We ran r2SCAN on CoSn8 (space group P-62m) and found that its volume is 25.2 Å³ per atom.
We ran r2SCAN on Sr4NdMn5O15 (space group #12) and found that its density is 6.07 g/cm³, its energy above competing phases is 15 meV/atom and its states at Fermi level is 0.01 per eV per atom.
We ran diffusion Monte Carlo on cohesion (with LDA's fixed nodes, against r2SCAN) on Be2SeS (space group #160) and found that its correction by diffusion Monte Carlo to the cohesive energy is -0.18 eV per atom.
We ran r2SCAN on NaCa7 (space group Fm-3m) and found that its volume is 42.6 Å³ per atom.
We ran diffusion Monte Carlo on cohesion (with LDA's fixed nodes) on Ca2BN2Cl (space group #62) and found that its cohesive energy by diffusion Monte Carlo is 5.20 eV per atom.
We ran r2SCAN on Co2Ga3 (space group #164) (remark: the magnetic order is undecided) and found that its largest atomic moment is 0.71 μB, its magnetisation is 0.23 T, its size of the spin polarisation at Fermi level is 43 % and its lead of parallel spins over the best other order is 1 meV per magnetic atom.
When Li2CeAs2 (space group P-3m1) is calculated with r2SCAN, the density is 4.68 g/cm³, the energy above competing phases is 12 meV/atom and the cohesive energy is 3.72 eV/atom.
When the RhAg8(100) surface (space group #139) is calculated with r2SCAN, the surface energy is 1.12 J/m².
We ran r2SCAN on Mn3Ga2O8 (space group #12) and found that its volume is 10.8 Å³ per atom.
We ran r2SCAN+rVV10 on Ag2HgSiTe3Se (space group #8) and found that its shear modulus is 11 GPa and its Young's modulus is 31 GPa.
When spinel CoCr2O4 is calculated with r2SCAN+U, the calculated band gap is 2.66 eV. Experiment gives it a band gap of 2.5 eV (single crystal, 10 K, optical conductivity onset from reflectivity).
We ran PBEsol on A15 Nb3Ga and found that its bulk modulus is 180 GPa. In experiments on it, the bulk modulus is 198 GPa (powder).